Formula & Theory & Lattice parameter along the a axis [Å] & Lattice constant c [Å] & experiment \\
\hline
Ni3Sn-type InSc$_{3}$ & BEEF-vdW & 6.425 & 5.231 & a = 6.42, c = 5.18 Å (X-ray diffraction) \\